Simulation summary

orthorhombic vanadium tungsten nitride (VWN₂) [Imm2], (1 0 0) surface, 8.4 Å thick
functional: GGA-PBEsol
electronic density of states near the Fermi level (within about 0.2 eV): 0.426 states/eV per atom

hexagonal indium scandium aluminum oxide (In₂ScAlO₆) [P-6m2]
functional: GGA-PBEsol
a-axis lattice constant: 3.363 Å
c: 12.14 Å

orthorhombic hafnium zirconium oxide (HfZr₃O₈) [Amm2], neutral Zr monovacancy (site 1 of 2), 24-atom cell, chemical potentials of the pure elements
functional: GGA-PBEsol
remark: doubtful
energy of formation: 17.05 eV

Zn2TiO4 [P4122], Al substituting for Zn (4-fold site), 1 in 8
functional: GGA-PBE
a-axis lattice constant: 6.042 Å
c: 8.476 Å
mean distance between the dopant and its 4 nearest neighbours: 1.828 Å
ΔV_atom/V_atom: -1.416 %

trigonal PdTeSe [P3m1], P on the Se site, dopant: P, 11.1%
functional: GGA-PBEsol
electronic density of states near the Fermi level (within about 0.4 eV): 0.432 states/eV per atom

antifluorite Li₂O, neutral Li monovacancy, 48-site supercell
functional: GGA-PBE
remark: doubtful
total spin moment m_s of the cell: 0.318 μB
maximum atom-resolved spin moment: 0.026 μB

monoclinic platinum palladium silicide (Pt₃PdSi₄) [Pm], neutral Si monovacancy (site 1 of 4), 32-atom cell, chemical potentials of the pure elements
functional: GGA-PBEsol
energy of formation: 1.11 eV

rhombohedral niobium sulfide (NbS₂) [R-3m]
functional: PBE+D3(BJ)
a-axis lattice constant: 3.319 Å
c: 17.82 Å
theoretical density: 4.601 g/cc
average nearest-neighbour interatomic distance: 2.467 Å
average spacing between neighboring layers: 5.940 Å
expt.: NbS2 (rhombohedral, R3m): density = 4.4 g/cm³ (298 K)

orthorhombic ruthenium iridium nickel silicide (RuIr₂NiSi₈) [Pmmm]
functional: r²SCAN
electronic density of states near the Fermi level (within about 0.4 eV): 0.322 states/eV per atom

CuPt-ordered InGaAs₂, neutral As-on-Ga antisite defect, 28-site supercell
functional: HSE06
calculated maximum bandgap in the neighbourhood of the Fermi energy: 1.102 eV
calculated highest occupied to lowest unoccupied eigenvalue gap: 1.102 eV
expt.: Ga0.5In0.5As (alloy, F-43m): band gap = 0.72 eV (polycrystal, 300 K, direct, n = 5e16 to 2.5e18 cm-3, photoconductivity)

monoclinic indium gallium aluminum nitride (InGa₂Al₃N₆) [Cm], neutral Al monovacancy (site 1 of 3), 36-site supercell
functional: HSE06@PBE
calculated maximum bandgap in the neighbourhood of the Fermi energy: 1.125 eV
calculated highest occupied to lowest unoccupied eigenvalue gap: 0.453 eV
total spin moment m_s of the cell: 3 μB
maximum atom-resolved spin moment: 0.228 μB

orthorhombic GeSi₁₁ [Pmm2]
functional: rVV10
calculated maximum bandgap in the neighbourhood of the Fermi energy: 0.601 eV
calculated highest occupied to lowest unoccupied eigenvalue gap: 0.601 eV

Sb2TaNbS8, sheet
functional: r2SCAN+D3(BJ)-ATM
maximum zone-centre phonon frequency ω_max of the modelled cell: 350.1 cm⁻¹

SiGe [Cm], under -2% of biaxial strain in the (11-20) plane ({110} on the underlying cubic axes)
functional: GGA-PBEsol
a-axis lattice constant: 6.654 Å
unit cell dimension b: 3.982 Å
c: 12.73 Å

InTe-II(0 0 1) surface, 9.4 Å thick
functional: LDA
calculated E_g: 0.00 eV
expt.: bulk InTe (I4/mcm): band gap = 0.22 eV (polycrystal, optical absorption)

cubic Cu-Ni compound Cu₃Ni(1 1 1) surface [Pm-3m], 8.2 Å thick
functional: GGA-PBEsol
electronic density of states near the Fermi level (within about 0.2 eV): 0.503 states/eV per atom

orthorhombic Ge₂N₂O(0 1 0) surface [Cmc2₁], 11.6 Å thick
functional: HSE06@PBE
calculated E_g: 3.06 eV

crocoite (PbCrO₄), (0 0 1) surface, 3.5 Å thick
functional: AM05
remark: doubtful
calculated smallest direct gap: 2.547 eV
expt.: bulk PbCrO4 (P21/c): band gap = 2.3 eV

TiNbH4 [R-3m], neutral H vacancy (4-fold site), 24-atom cell
functional: GGA-PBEsol
mean outward relaxation of the nearest neighbours around the defect: -0.028 Å
maximum host-atom displacement: 0.029 Å

orthorhombic titanium cobalt nickel silicide (Ti₃Co₂NiSi₃) [Amm2]
functional: GGA-PBEsol
mean atomic volume: 12.6 Å^3/atom

cubic Si₄GeC₃ [P-43m], P on the Si site, dopant: P, 25%
functional: r2SCAN+D3(BJ)
electronic density of states near the Fermi level (within about 0.4 eV): 0.128 states/eV per atom

nitratine (NaNO₃) [R-3c], Si on the N site, dopant: Si, 12.5%
functional: GGA-PBEsol
total spin moment m_s of the cell: 0.993 μB
maximum atom-resolved spin moment: 0.199 μB

MgZnO2 [Pmc21], neutral Mg vacancy, 32-atom cell, from the pure elements
functional: MACE-MPA-0+D3(BJ) (machine-learned potential)
energy of formation: 7.16 eV

tetragonal PdS
functional: WC
calculated highest occupied to lowest unoccupied eigenvalue gap: 0.000 eV

cubic Na-Mg-Sc compound NaMg₄Sc [F-43m], neutral Sc-on-Na antisite defect, 24-atom cell, chemical potentials of the pure elements
functional: PET-MAD-S 1.6 (machine-learned potential)
energy of formation: -0.85 eV

triclinic gallium aluminum arsenide (GaAlAs₂) [P1], S on the As site (site 4 of 4), site fraction 1/16
functional: r²SCAN
substitutional energy: 0.53 eV

Y2Sc2AlIn3N8 [P2]
functional: r²SCAN
mean atomic volume: 12.4 Å^3/atom

trigonal Li₃Cl₂Br [P3m1], Se on the Br site (site 1 of 2), dopant: Se, 25%
functional: r²SCAN
remark: doubtful: the moment doesn't fit the electron count, so bands are partly filled on this k-mesh
calculated maximum bandgap in the neighbourhood of the Fermi energy: 3.142 eV
calculated highest occupied to lowest unoccupied eigenvalue gap: 0.000 eV

rhombohedral magnesium zinc tin oxide (MgZnSn₂O₆) [R3], Sb on the Sn site (site 2 of 2), site fraction 1/8
functional: PET-OMat-S (machine-learned potential)
substitutional energy: 1.03 eV

PtCu2 [P21/m], (100) surface, 8.9 Å film
functional: EAM (force field)
surface energy γ: 2.89 J m⁻²

monoclinic In₂GeSiO₇ [Cm], P on the O site (site 1 of 5), site fraction 1/21
functional: HSE06@PBE
calculated maximum bandgap in the neighbourhood of the Fermi energy: 1.885 eV
calculated highest occupied to lowest unoccupied eigenvalue gap: 1.885 eV
total spin moment m_s of the cell: 1 μB

tetragonal scandium indium nitride (Sc₄InN₅) [I4/mmm], (1 1 0) surface, 4.5 Å thick
functional: r2SCAN+D3(BJ)-ATM
ionization potential (IP): 3.81 eV